First-principles data

HSE06 gives chalcopyrite GaCuTe2 a calculated minimum direct energy gap of 1.33 eV, a calculated E_g (with SOC) of 1.09 eV, a ρ of 5.83 g/cc and an energy above the lowest-energy combination of other phases of -73 meV per atom. As measured, it has a band gap of 1.2 eV, a band gap of 1.24 eV (at about 300 K) and a density of 5.95 g/cm³ (chalcopyrite, 298 K).